compound & space group & case & theory & remark & highest zone-center phonon [cm⁻¹] & experiment \\
\hline
cubic In4AsN3 & No. 215 & +1.5% [111] uniaxial strain & PET-MAD-S 1.6 (machine-learned potential) & without LO-TO splitting & 476 & - \\
trigonal ordered In0.5Al0.5N & No. 156 & under biaxial strain of +1% in the (0001) plane & PET-OMat-S (machine-learned potential) & without LO-TO splitting & 685 & - \\
orthorhombic Sc2PCl & No. 69 & - & SevenNet-0 (machine-learned potential) & doubtful: it relaxed to a cell whose proportions differ from the given one's by over 8%; without LO-TO splitting & 333 & - \\
trigonal Pb3Mg3Sb2WO14 & No. 150 & - & CHGNet 0.3.0 (machine-learned potential) & without LO-TO splitting & 694 & - \\
tetragonal AlScBi2O6 & No. 123 & - & MACE-MPA-0 (machine-learned potential) & without LO-TO splitting & 700 & - \\
BaGa2H2 & P-3m1 & +1.5% uniaxial strain along [0001] & PBEsol & without LO-TO splitting & 1400 & - \\
tetragonal ordered SrHf0.5Zr0.5O3 & No. 123 & - & PBEsol & without LO-TO splitting & 793 & - \\
HfSn3S8 & R-3m & - & PET-OMat-S (machine-learned potential) & without LO-TO splitting & 317 & - \\
NbP & I41md & - & PBE & without LO-TO splitting & 381 & highest zone-centre phonon = 391 cm⁻¹ (single crystal, Raman at room temperature) \\
B2 MnNi & No. 221 & - & r2SCAN & without LO-TO splitting & 258 & - \\
wurtzite ZnO & P63mc & +1.5% uniaxial strain along [11-20] & PBE & without LO-TO splitting & 507 & unstrained ZnO (P63mc): highest zone-centre phonon = 551.7 cm⁻¹ (single crystal, 10 K, inelastic neutron scattering) \\
hexagonal Sn6Re6Lu & No. 191 & - & PET-OMAD-S (machine-learned potential) & without LO-TO splitting & 228 & - \\